According to r2SCAN, RuZrSi (P6̄2m, #189) has a ΔH_f of -1.00 eV per atom. According to r2SCAN, TaPt2S4Te2 (C2/m) has an atomic volume of 23.8 Å³/atom. At the PBEsol level, Co₂CrGe (P4/mmm, #123) ((110) in-plane biaxial strain of -0.8%) shows a calculated band gap of 0.00 eV. According to r2SCAN, Hg₂SnPb₂Se₅ (I4mm, #107) has an atomic volume of 26.8 Å³/atom. According to HSE06, MnK₃Cl₅ (I4/mcm, #140) (magnetic moments reversed on every other (101) plane) has a calculated band gap of 5.59 eV. At the PBEsol+DMFT level, TiCr₂MnSe₆ (R3, #146) shows a largest local d moment surviving at long times in the paramagnet of 4.608 μB and a largest instantaneous d-shell magnetic moment of 4.655 μB. At the HSE06 level, MnCsBr₃ (P6₃/mmc, #194) ((0001) in-plane biaxial strain of +1%) (remark: not the ground state) shows an electron band mass of 1.10 m_e. According to r2SCAN, Sn₂Co (I4/mcm, #140) ([001] axis strained uniaxially by -2.25%) has an atomic volume of 17.8 Å³/atom. Experiment gives unstrained Sn2Co (I4/mcm) a volume of 18.42 Å³/atom (diffraction). According to HSE06, Hg₄Cd₂Se₃S₃ (P1, #1) has an atomic volume of 27.6 Å³/atom. According to HSE12s, YAg2Si2 (I4/mmm) has a density of states within about 0.2 eV of the Fermi energy of 0.170 states/eV per atom. According to HSE06, ScP (P6̄m2, #187) has a density of states within about 0.2 eV of the Fermi energy of 0.052 states/eV per atom. At the MACE-MPA-0 (machine-learned potential) level, NbCrP (P-62m) (remark: without LO-TO splitting) shows a highest phonon wavenumber at q = 0 (without LO–TO splitting) of 431 cm^-1. According to MACE-MPA-0 (machine-learned potential), CrLiCs₂H₆ (P3̄m1, #164) has a single-crystal elastic constant C44 of 7.33 GPa, a Poisson's ratio (Hill) of 0.321, a polycrystalline longitudinal elastic wave velocity v_l of 2.850 km/s, an isotropic aggregate V_S of 1.464 km/s and a Debye temperature from elastic constants of 189.8 K. According to HSE12s, Zn₃Hg₃SSe₅ (P3m1, #156) ((0001) in-plane biaxial strain of +2.4%) has a calculated band gap of 0.73 eV. At the LDA level, Mo₅AlTi (Fmm2, #42) (pressurized to 3 GPa) shows a density of states within about 0.2 eV of the Fermi energy of 0.706 states/eV per atom. According to EAM (force field), Ni₃Pt₅ (Cmmm, #65) has a wavenumber of the lowest-lying optical phonon at the Brillouin zone centre (negative if imaginary) of 58.90 cm^-1.